Formula	Symmetry	Case	observed	Functional	Remark	Highest phonon wavenumber at q = 0 (without LO–TO splitting) [cm^-1]
Al2SbAs	P3m1	-	-	GGA-PBE	without LO-TO splitting	345
Zr3Si5C8	P3m1	-	-	SevenNet-l3i5 (machine-learned potential)	without LO-TO splitting	818
BiBaS2F	P4/nmm	-	-	rev-vdW-DF2	doubtful; without LO-TO splitting	351
fluorite-type LaH2	Fm-3m	-0.75% uniaxial strain along [001]	-	GGA-PBEsol	without LO-TO splitting	965
Ta4NBr	P4mm	-	-	MACE-MPA-0 (machine-learned potential)	without LO-TO splitting	383
silver tantalum niobium oxide Ag2TaNbO6	Amm2	-	-	revPBE	without LO-TO splitting	837
ZrCu	Pm-3m	-	-	PW91	without LO-TO splitting	164
Pt3NiGe2Si2	Pm	-	-	SevenNet-0 (machine-learned potential)	without LO-TO splitting	361
lithium vanadium bismuth oxide Li2VBiO6	R3	-	-	PET-OMAD-S+D3(BJ) (machine-learned potential)	without LO-TO splitting	751
zincblende gallium(III) nitride	F-43m	-	highest zone-centre phonon = 552 cm⁻¹	r2SCAN+rVV10	without LO-TO splitting	547
scandium tin niobium oxide ScSn2NbO6	P4/mmm	-	-	GGA-PBEsol	without LO-TO splitting	749
K3NaCr2O8	P-3m1	at 6 GPa	K3NaCr2O8 (P-3m1) at ambient pressure: highest zone-centre phonon = 943.5 cm⁻¹ (powder, 297 K, infrared absorption)	PET-OMAD-S (machine-learned potential)	without LO-TO splitting	1001
tin silicide SnSi7	Pmm2	lattice parameters set to GeSi7 values	-	GFN1-xTB (tight binding)	without LO-TO splitting	492
LuScO2Br2	P4mm	-3.6% biaxial strain in the (001) plane	-	PBE+D3(BJ)	without LO-TO splitting	640
scandium indium nitride Sc4InN5	R-3m	-	-	MACE-MPA-0 (machine-learned potential)	without LO-TO splitting	606
SbAlPAs	R3m	-	-	LDA	without LO-TO splitting	475